Computed values

At the r²SCAN level, Y$_{2}$FeGa$_{6}$ (Fm$\bar{3}$m, cubic) shows a volume of 18.1 A^3/atom.
According to PET-OMat-S (machine-learned potential), MoCoNi2 (I4/mmm) has a volume of 11.7 A^3/atom.
According to r²SCAN, Ir$_{4}$SbAs$_{3}$Te$_{4}$ (P1, triclinic) has a volume of 20.6 A^3/atom.
According to GGA-PBEsol, bismuth indate (R3c, rhombohedral) has a volume of 14.3 A^3/atom. As measured, BiInO3 (Pna21) has a volume of 13.99 Å³/atom (diffraction).
According to PET-OMat-S (machine-learned potential), BeCd4S2Te3 (Cm) has a volume of 29.3 A^3/atom.
At the PET-MAD-S 1.6 (machine-learned potential) level, Ge4SeTe3 (Pm) shows a volume of 27.0 A^3/atom.
According to GGA-PBEsol, CaCu$_{2}$Ge (P6$_{3}$/mmc, hexagonal) has a volume of 18.0 A^3/atom.
At the SevenNet-l3i5 (machine-learned potential) level, tantalum arsenide (P6$_{3}$/mmc, hexagonal) shows a volume of 17.6 A^3/atom.
According to TPSS, SrTaNO$_{2}$ (I4cm, tetragonal) has a volume of 13.3 A^3/atom.
At the r²SCAN level, LaPtAuGa2 (P4/nmm) shows a volume of 20.2 A^3/atom.
At the r²SCAN level, In$_{4}$Hf$_{2}$SnO$_{12}$ (P1, triclinic) shows a volume of 12.3 A^3/atom.
At the rigid-ion Morse (force field) level, beta-cristobalite silica (Fd$\bar{3}$m, cubic) shows a volume of 17.0 A^3/atom. Experiment gives SiO2 (Fd-3m) a volume of 15.04 Å³/atom (diffraction).
According to HSE, InGa2AlS6 (C2/c) has a volume of 20.4 A^3/atom.
At the LDA level, B2 AgCd shows a volume of 17.8 A^3/atom. In experiments on it, the volume is 18.46 Å³/atom (diffraction).
According to r²SCAN, Ir$_{2}$ZnAl (P4/mmm, tetragonal) has a volume of 13.4 A^3/atom.
At the EAM (force field) level, TiCu$_{2}$ (Cmcm, orthorhombic) (remark: doubtful: it relaxed to a cell whose proportions differ from the given one's by over 8%) shows a volume of 13.9 A^3/atom.
At the r2SCAN+rVV10 level, Ba$_{3}$Zn$_{2}$Ge$_{4}$ (C2/m, monoclinic) shows a volume of 27.0 A^3/atom.
At the MACE-MPA-0 (machine-learned potential) level, Y$_{5}$Ga$_{2}$Ge$_{2}$ (Cm, monoclinic) shows a volume of 24.4 A^3/atom.
At the GGA-PBEsol level, Ru$_{2}$Co (P$\bar{3}$m1, trigonal) shows a volume of 12.4 A^3/atom.
At the r2SCAN+SOC level, CaZnGa3 (I4mm) shows a volume of 19.1 A^3/atom.
At the MACE-MPA-0 (machine-learned potential) level, CaMgSn$_{2}$P$_{4}$O$_{16}$ (C2/m, monoclinic) shows a volume of 12.7 A^3/atom.
At the r2SCAN+D3(BJ) level, AlGa$_{5}$Te$_{6}$ (Cm, monoclinic) shows a volume of 30.6 A^3/atom.
According to r2SCAN+rVV10, BiAsSe3 (R3m) has a volume of 25.9 A^3/atom.
According to GGA-PBEsol, Sc$_{2}$IrNi$_{2}$Pt (C2/m, monoclinic) has a volume of 14.9 A^3/atom.
According to GGA-PBEsol, LaPdGaAl$_{2}$ (Imm2, orthorhombic) has a volume of 19.8 A^3/atom.
At the GGA-PBEsol level, LaCo$_{2}$B$_{2}$ (I4/mmm, tetragonal) shows a volume of 12.9 A^3/atom.
At the optB88-vdW level, Zr$_{2}$In (P6$_{3}$/mmc, hexagonal) shows a volume of 22.4 A^3/atom.
At the r²SCAN level, B$_{4}$AlSbP$_{2}$As$_{2}$ (Imm2, orthorhombic) shows a volume of 15.0 A^3/atom.
At the PET-MAD-S 1.6 (machine-learned potential) level, Sc$_{3}$Au$_{3}$Zn$_{2}$Sn (Amm2, orthorhombic) shows a volume of 18.8 A^3/atom.
At the MACE-MPA-0 (machine-learned potential) level, Ca$_{3}$Bi$_{3}$As$_{2}$PS$_{3}$ (Cm, monoclinic) shows a volume of 26.0 A^3/atom.
At the r²SCAN level, Ti7Mn2 (C2/m) shows a volume of 15.4 A^3/atom.
At the HSE level, Cs$_{2}$Rb$_{2}$Ag$_{3}$AuS$_{2}$Se$_{2}$ (P1, triclinic) (remark: doubtful: the cells may differ in a second way, such as a distortion that only some of them made, so their differences needn't come from the stated change) shows a volume of 39.1 A^3/atom.